Computed values

We ran r2SCAN+rVV10 on tetragonal GaInAg2 [P4/mmm, No. 123] (remark: doubtful) and found that its average electron speed at the Fermi level is 11.69 10⁵ m/s.

When trigonal Ga2AgPt2 [P-3m1, No. 164] is calculated with rev-vdW-DF2, the V/N is 17.3 Å³/atom.

We ran PET-MAD-S 1.6 (machine-learned potential) on rhombohedral ThSrI6 [R-3, No. 148] and found that its Hill shear modulus is 6.20 GPa, its isotropic Young's modulus in the Voigt–Reuss–Hill (VRH) scheme is 15.26 GPa, its C11 is 16.46 GPa, its C12 is 3.11 GPa, its C13 is 6.60 GPa and its C33 is 21.82 GPa.

We ran HSE06 on monoclinic SnO2 [C2/m, No. 12] (remark: without LO-TO splitting) and found that its ω_max(Γ) is 768 cm⁻¹. When SnO2 (rutile, P42/mnm) is measured, the highest zone-centre phonon is 779.5 cm⁻¹ (powder, 80 K, Raman spectroscopy).

We ran HSE06 on cubic CaGeO3 perovskite and found that its calculated bandgap is 2.81 eV.

When Ti3ZnIn2 [P4/mmm] is calculated with BEEF-vdW, the calculated bandgap is 0.00 eV.

We ran PBEsol on Mo3Cu [Immm] and found that its K0 is 241 GPa.

We ran r2SCAN on monoclinic Pb2Au2LiNaTe4 [P2, No. 3] (ε_[100] = -3%, uniaxial) and found that its strain energy Es is 2.550 meV per atom and its uniaxial stress σ (positive in tension) is -0.827 GPa.

When hexagonal LuFrSe2 [P63/mmc, No. 194] is calculated with PBEsol, the K0 is 40 GPa.

When monoclinic InCuMgTe3 [Cm, No. 8] is calculated with HSE06, the calculated bandgap is 1.37 eV.

We ran PBEsol on monoclinic GaB3AsBi3 [Cm, No. 8] and found that its E_f is 0.55 eV/atom.

We ran PBEsol on cubic CuCa4 [Pm-3m, No. 221] and found that its lowest zone-center optical phonon frequency (negative if imaginary) is 61.38 cm⁻¹, its EPC constant λ is 0.171 and its mean free path le of conduction electrons at 300 K is 13.91 nm.